compound  symmetry  system  theory  remark  result  lab value
rhombohedral Sc₈Si₄Te₃Se  R-3m, rhombohedral  -  r2SCAN  -  density 4.294 g cm⁻³; average distance from each atom to its closest neighbor 2.767 Å; lattice constant a 7.923 Å; length of lattice vector c 19.92 Å; mean interatomic distance between tellurium and its 6 nearest neighbouring atoms 2.958 Å; mean interatomic distance between selenium and its 6 nearest neighbouring atoms 2.902 Å  -
monoclinic Ca₂Ir₂InSn₃ intermetallic  Cm, monoclinic  (010)-oriented surface, 4.3 Å thin film  HSE06  -  WF 3.6 eV  -
tetragonal indium aluminum antimonide (InAlSb₂)  P-4m2, tetragonal  neutral V_{In}, periodic cell with 32 atoms  r2SCAN  doubtful: the moment doesn't fit the electron count, so bands are partly filled on this k-mesh  cell spin magnetic moment 0.729 Bohr magnetons; maximum local spin moment 0.022 Bohr magnetons  -
monoclinic Ba₂SiO₂S₂  P2₁/m, monoclinic  (010)-oriented surface, 6.1 Å thin film  HSE06  -  E_vac − E_VBM 5.4 eV  -
monoclinic MoSi₃C₄  Cm, monoclinic  -  r2SCAN  -  V/N 11 Å³/atom  -
L12 NbRu₃  -  Ir_{Nb}, 1/8 substitution  AM05  -  DOS within ~0.4 eV of E_F 1.069 states/eV per atom  -
monoclinic tantalum ruthenium silicide (TaRuSi)  P2₁/m, monoclinic  -  PBEsol  -  V/N 14 Å³/atom  -
In₂S₂Se  -  Sb_{Se} in a sheet, x_Sb = 25%  PBEsol  doubtful  WF 5.9 eV  -
monoclinic hafnium tantalum tin selenide (HfTa₂SnSe₈)  P2/m, monoclinic  ultrathin sheet, 1 monolayer  PET-MAD-S 1.6 (machine-learned potential)  doubtful: it includes the strain energy of another functional's geometry  formation energy per atom -0.9 eV/atom  -
orthorhombic Nb₃Ru intermetallic  Cmcm, orthorhombic  (001)-oriented surface, 6.8 Å thin film  MS-B86bl  doubtful: it includes the strain energy of another functional's geometry  surface formation energy 2.6 J/m^2  -
monoclinic CsTeSe₃  P2₁/c, monoclinic  (001)-oriented surface, 19.6 Å thin film  HISS  -  E_vac − E_VBM 4.4 eV  -
rhombohedral FePt₂Au intermetallic  R-3m, rhombohedral  (11-20)-oriented surface, 4.1 Å thin film  PBEsol  -  theoretical band gap E_g 0.0 eV  -
CsAlTe2  I4/mcm  -  PBEsol  -  directional harmonic mean hole mass ⟨1/m_h*⟩⁻¹ 0.509 m0  -
monoclinic scandium hafnium nitride (ScHf₅N₆)  C2/m, monoclinic  neutral V_{Hf} (site 1 of 3), periodic cell with 36 atoms  r2SCAN  -  DOS within ~0.4 eV of E_F 0.196 states/eV per atom  -
tetragonal Co₈Cu intermetallic  I4/mmm, tetragonal  neutral V_{Co} (next to 11 Co and 1 Cu), periodic cell with 27 atoms  r2SCAN  -  DOS within ~0.4 eV of E_F 0.765 states/eV per atom; DOS spin polarization near E_F -66.17 %; cell spin magnetic moment 42.07 Bohr magnetons; maximum local spin moment 1.976 Bohr magnetons  -
TaNb3P4  P1  -  PBEsol  -  theoretical E_gap (HOMO-LUMO) 0.000 eV  -
wurtzite indium monobismuthide  -  Te_{Bi}, 1/18 substitution  mBEEF  -  energy of substitution -0.3 eV  -
trigonal Pd₂Cu₇ intermetallic  P-31m, trigonal  -  HISS  -  theoretical band gap E_g 0.0 eV  -
BaMnF4  Cmc21  -  PBEsol+U  not the ground state  maximum local spin moment 4.688 Bohr magnetons  ordered moment = 4.8 μB (for Mn, neutron diffraction)
rhombohedral InGa₆P₃As₄  R3m, rhombohedral  Ge_{Ga} (site 1 of 6), 1/18 substitution  r2SCAN+rVV10  doubtful: it includes the strain energy of another functional's geometry  energy of substitution 1.7 eV  -
tetragonal ScTiAg₄ intermetallic  P4/mmm, tetragonal  Pd_{Ag} (next to 5 Ag, 4 Sc and 1 Ti), 1/16 substitution  MS0  doubtful: it includes the strain energy of another functional's geometry  energy of substitution -1.0 eV  -
triclinic Ag₂ZnSnS₃Te  P1, triclinic  As_{S} (site 2 of 2), 1/15 substitution  HSE06  doubtful: it includes the strain energy of another functional's geometry  energy of substitution 1.8 eV  -
ScPb2BiO6  P21/c  neutral Bi vacancy, 40-atom cell  LDA  -  theoretical E_gap (HOMO-LUMO) 0.000 eV  -
monoclinic LaAgCu intermetallic  C2/m, monoclinic  -  WC  doubtful: it includes the strain energy of another functional's geometry  formation energy per atom -0.2 eV/atom  -
V4InC2As  P-6m2  Cr substituting for V (site 2 of 2), 1 in 16  r2SCAN+rVV10  -  energy of substitution 1.2 eV  -
orthorhombic magnesium orthogermanate  Pbam, orthorhombic  (010)-oriented surface, 18.0 Å thin film  PBEsol  -  E_vac − E_VBM 6.4 eV  -
SnSi5  Cmc21  neutral Si vacancy (site 3 of 5), 36-atom cell, Sn-rich  HSE06  doubtful: it includes the strain energy of another functional's geometry  ΔE_f 3.8 eV  -
Ag12Zn3Sn  P4/mmm  neutral Zn-on-Ag antisite (site 5 of 5), 32-atom cell  SG4  -  DOS within ~0.4 eV of E_F 0.285 states/eV per atom  -
CuAgZnBr4  P222  -  r2SCAN  -  longitudinal sound velocity v_l (polycrystalline) 2.531 km/s; S-wave velocity of the polycrystalline material 1.151 km/s; Debye temperature Θ_D from the average sound velocity 127.0 K  -
tetragonal FeCo₅Al₄ intermetallic  P4/mmm, tetragonal  (110)-oriented surface, 4.0 Å thin film  PBEsol  -  DOS within ~0.2 eV of E_F 1.307 states/eV per atom; DOS spin polarization near E_F -52.46 %; maximum local spin moment 2.712 Bohr magnetons  -
orthorhombic strontium gallium telluride (SrGa₂Te₄)  Cccm, orthorhombic  neutral V_{Sr}, supercell size: 28 atoms, reference: pure elements  PET-MAD-S 1.6 (machine-learned potential)  -  ΔE_f 5.7 eV  -
InGa2Sn  P4/nmm  (100) surface, 7.4 Å film  TM  -  WF 4.0 eV  -